First-principles data

AgCu3O2 in Ibam, temperature: 300; r2SCAN+U; lattice thermal conductivity in its best direction at 300 K by the Boltzmann equation in r2SCAN+U 1.69 W/(m K); mean lattice thermal conductivity with one isotope of each element at 300 K by the Boltzmann equation in r2SCAN+U 1.65 W/(m K); share of the heat-carrying phonons' scattering that is by four-phonon collisions at 300 K by the Boltzmann equation in r2SCAN+U 22.7 %; free path beyond which half of the heat is carried at 300 K by the Boltzmann equation in r2SCAN+U 2.8 nm; lattice thermal conductivity along a at 300 K by the Boltzmann equation in r2SCAN+U 1.67 W/(m K); lattice thermal conductivity along b at 300 K by the Boltzmann equation in r2SCAN+U 1.56 W/(m K)
ZnNiO2 in P4/mmm, temperature: 300, grain: 20; r2SCAN+U (remark: without scattering by spins); lattice thermal conductivity in its best direction at 300 K by the Boltzmann equation in r2SCAN+U 20.52 W/(m K); mean lattice thermal conductivity with one isotope of each element at 300 K by the Boltzmann equation in r2SCAN+U 20.30 W/(m K); lattice thermal conductivity along a at 300 K by the Boltzmann equation in r2SCAN+U 20.52 W/(m K); lattice thermal conductivity along b at 300 K by the Boltzmann equation in r2SCAN+U 20.52 W/(m K); lattice thermal conductivity along c at 300 K by the Boltzmann equation in r2SCAN+U 18.72 W/(m K)
BiVWO6 in Pna2_1, temperature: 300; r2SCAN+U (remark: without scattering by spins); lattice thermal conductivity in its best direction at 300 K by the Boltzmann equation in r2SCAN+U 2.53 W/(m K); mean lattice thermal conductivity with one isotope of each element at 300 K by the Boltzmann equation in r2SCAN+U 2.03 W/(m K); lattice thermal conductivity along a at 300 K by the Boltzmann equation in r2SCAN+U 1.47 W/(m K); lattice thermal conductivity along b at 300 K by the Boltzmann equation in r2SCAN+U 2.04 W/(m K); lattice thermal conductivity along c at 300 K by the Boltzmann equation in r2SCAN+U 2.53 W/(m K)
Fe3Ge2O8 in C2/m, temperature: 300; r2SCAN+U (remark: without scattering by spins); lattice thermal conductivity in its best direction at 300 K by the Boltzmann equation in r2SCAN+U 15.61 W/(m K); mean lattice thermal conductivity with one isotope of each element at 300 K by the Boltzmann equation in r2SCAN+U 8.33 W/(m K); lattice thermal conductivity along a at 300 K by the Boltzmann equation in r2SCAN+U 4.48 W/(m K); lattice thermal conductivity along b at 300 K by the Boltzmann equation in r2SCAN+U 15.61 W/(m K); lattice thermal conductivity along c at 300 K by the Boltzmann equation in r2SCAN+U 4.60 W/(m K)
PbCu2O2 in C2/c, temperature: 300; r2SCAN+U; lattice thermal conductivity in its best direction at 300 K by the Boltzmann equation in r2SCAN+U 2.89 W/(m K); mean lattice thermal conductivity with one isotope of each element at 300 K by the Boltzmann equation in r2SCAN+U 2.53 W/(m K); share of the heat-carrying phonons' scattering that is by four-phonon collisions at 300 K by the Boltzmann equation in r2SCAN+U 24.2 %; free path beyond which half of the heat is carried at 300 K by the Boltzmann equation in r2SCAN+U 18.0 nm; lattice thermal conductivity along a at 300 K by the Boltzmann equation in r2SCAN+U 2.80 W/(m K); lattice thermal conductivity along b at 300 K by the Boltzmann equation in r2SCAN+U 2.35 W/(m K)
MgNiO2 in R-3m, temperature: 300; r2SCAN+U (remark: without scattering by spins); lattice thermal conductivity in its best direction at 300 K by the Boltzmann equation in r2SCAN+U 26.81 W/(m K); mean lattice thermal conductivity with one isotope of each element at 300 K by the Boltzmann equation in r2SCAN+U 26.67 W/(m K); lattice thermal conductivity along a at 300 K by the Boltzmann equation in r2SCAN+U 26.81 W/(m K); lattice thermal conductivity along b at 300 K by the Boltzmann equation in r2SCAN+U 26.81 W/(m K); lattice thermal conductivity along c at 300 K by the Boltzmann equation in r2SCAN+U 21.79 W/(m K)
delafossite CuCrO2, temperature: 300; r2SCAN+U (remark: without scattering by spins); lattice thermal conductivity in its best direction at 300 K by the Boltzmann equation in r2SCAN+U 76.56 W/(m K); mean lattice thermal conductivity with one isotope of each element at 300 K by the Boltzmann equation in r2SCAN+U 70.34 W/(m K); lattice thermal conductivity along a at 300 K by the Boltzmann equation in r2SCAN+U 63.73 W/(m K); lattice thermal conductivity along b at 300 K by the Boltzmann equation in r2SCAN+U 63.73 W/(m K); lattice thermal conductivity along c at 300 K by the Boltzmann equation in r2SCAN+U 76.56 W/(m K) [measured: thermal conductivity 5.5 W/(m K) (polycrystal, 300 K)]
Mg4VO5 in R-3m, temperature: 300; r2SCAN+U (remark: without scattering by spins); lattice thermal conductivity in its best direction at 300 K by the Boltzmann equation in r2SCAN+U 31.02 W/(m K); mean lattice thermal conductivity with one isotope of each element at 300 K by the Boltzmann equation in r2SCAN+U 29.54 W/(m K); lattice thermal conductivity along a at 300 K by the Boltzmann equation in r2SCAN+U 31.02 W/(m K); lattice thermal conductivity along b at 300 K by the Boltzmann equation in r2SCAN+U 31.02 W/(m K); lattice thermal conductivity along c at 300 K by the Boltzmann equation in r2SCAN+U 19.11 W/(m K)